TiBr$_{3}$ (titanium bromide) (space group R$\bar{3}$, No. 148) | HSE06+D3(BJ) | computed band gap: 2.33 eV
Sc$_{3}$GaN$_{4}$ (scandium gallium nitride) (space group Cmmm, No. 65), (010) plane strained biaxially by -0.5% | PBEsol | computed band gap: 0.40 eV
SrZr$_{2}$Pt$_{2}$ intermetallic (space group I4/mmm, No. 139) | HSE12s | computed band gap: 0.00 eV
Hf$_{3}$SiO$_{8}$ (space group I$\bar{4}$2m, No. 121) | MS0 | computed band gap: 5.11 eV
Ga$_{2}$Al$_{3}$P$_{4}$As (space group Imm2, No. 44), (010) plane strained biaxially by -2.4% | TASK | computed band gap: 1.95 eV
Na3TeO3F3 (space group R3) | optB88-vdW | computed band gap: 2.72 eV
SnSe$_{2}$ (tin selenide) (space group I$\bar{4}$2d, No. 122), keeping the GeSe$_{2}$ lattice | HSE06 | computed band gap: 2.06 eV [lab value: unstrained SnSe2 (P-3m1): band gap 1.31 eV (indirect absorption edge at 5-300 K)]
Sr$_{2}$SnO$_{4}$ (strontium tin oxide) (space group Cmce, No. 64), (100)-plane biaxial strain: -3%, cell clamped out of plane | HSE06 | computed band gap: 5.26 eV [lab value: unstrained Sr2SnO4 (Cmce): optical gap 4.6 eV (roughly, at an unstated temperature, by optical absorption)]
Mg$_{2}$HgZnSeTe$_{3}$ (space group Cm, No. 8) | HISS | computed band gap: 1.69 eV
Ba$_{4}$SiGeO$_{8}$ (space group Pmn2$_{1}$, No. 31), at 16 GPa | HSE06 | computed band gap: 6.69 eV
Li$_{3}$ReO$_{4}$ (lithium rhenium oxide) (space group I$\bar{4}$2m, No. 121), at 5 GPa | HSE06 | computed band gap: 1.96 eV
AgZn3InSe5 (space group P1), on the lattice of AgZn3InS5 | HSE06 (remark: doubtful: a control may not isolate what it is meant to, or may not be quite as described) | computed band gap: 2.22 eV
KInCl$_{4}$ (potassium indium chloride) (space group I$\bar{4}$, No. 82) | QSGW | computed band gap: 7.46 eV
MgHgZn$_{2}$Se$_{4}$ (magnesium mercury zinc selenide) (space group R3m, No. 160) | r2SCAN-L | computed band gap: 0.68 eV
naquite (FeSi) | MN12-SX | computed band gap: 1.93 eV [lab value: band gap 0.05 eV (B20, at low temperature, approximate)]
Rb$_{2}$ZrCl$_{4}$Br$_{2}$ (space group I4/m, No. 87) | HSE06 | computed band gap: 4.55 eV [lab value: Rb2ZrCl4Br2 (alloy, Fm-3m): optical gap 3.78 eV (optical band gap)]
Ga$_{4}$Te$_{3}$Se (space group P3m1, No. 156) | HISS+SOC | computed band gap: 1.24 eV
TlSbF$_{4}$ (space group C2, No. 5) | vdW-DF3-opt2 (remark: doubtful: it relaxed to a cell whose proportions differ from the given one's by over 8%) | computed band gap: 3.99 eV
Rb$_{2}$TlI$_{3}$ (rubidium thallium iodide) (space group Immm, No. 71), (001) plane strained biaxially by -1.5% | HISS+SOC | computed band gap: 3.75 eV
Y$_{2}$LaCu intermetallic (space group P4mm, No. 99) | HSE06 | computed band gap: 0.00 eV
Ni6Ga4AlTl (space group I4/mmm) | rMS-RPBEl | computed band gap: 0.00 eV
Ta3W4Nb (space group Pmm2) | HSEsol | computed band gap: 0.00 eV
K$_{2}$TiRuC$_{6}$ (potassium titanium ruthenium carbide) (space group Fm$\bar{3}$m, No. 225) | HSE06 | computed band gap: 0.00 eV
wurtzite CdS (space group P63mc), +1.5% uniaxial strain along [1-100] | SCAN0 | computed band gap: 2.98 eV [lab value: unstrained CdS (hexagonal, P63mc): band gap 2.42 eV]